First-principles data

In the lab, AgInSe2 (tetragonal chalcopyrite, I-42d) shows a longitudinal speed of sound of 3.296 km/s (ceramic, ultrasonic resonance interference).
Q: What does PET-MAD-S 1.6 (machine-learned potential) give for AgInSe2 (space group Fd-3m)?
A: The shear modulus (Hill average) is 23.44 GPa, the Young's modulus (Hill average) is 62.77 GPa, the highest zone-centre vibration of the computed cell is 179.3 cm⁻¹, the energy relative to the R-3m order is 1.925 meV/atom, the Poisson's ratio (Hill average) is 0.339 and the longitudinal speed of sound in a polycrystal is 3.691 km/s.

Q: What does MACE-MPA-0 (machine-learned potential) give for Rb2MnBr4 (space group I4/mmm) (remark: not the ground state)?
A: The shear modulus (Hill average) is 7.84 GPa, the Young's modulus (Hill average) is 20.30 GPa, the elastic constant C11 is 28.38 GPa, the elastic constant C12 is 8.45 GPa, the elastic constant C13 is 11.33 GPa and the elastic constant C33 is 29.31 GPa.

Q: What does PET-OMat-S (machine-learned potential) give for the V-Cr-Al compound V₃Cr₂Al (space group P4/mmm, #123)?
A: The shear modulus (Hill average) is 54.96 GPa, the Young's modulus (Hill average) is 149.4 GPa, the elastic constant C11 is 297.1 GPa, the elastic constant C12 is 116.5 GPa, the elastic constant C13 is 129.8 GPa and the elastic constant C33 is 249.2 GPa.

Experimentally, NbC (Fm-3m) has a shear modulus of 198 GPa (room-temperature experiment of Brown et al. 1966) and a Young's modulus of 580 GPa. Experimentally, NbC (fcc, Fm-3m) has a Poisson's ratio of 0.21.
Q: What does PET-MAD-S 1.6 (machine-learned potential) give for NbC (space group P-6m2)?
A: The shear modulus (Hill average) is 80.54 GPa, the Young's modulus (Hill average) is 216.1 GPa, the energy relative to the rocksalt structure is 340.4 meV/atom and the Poisson's ratio (Hill average) is 0.342.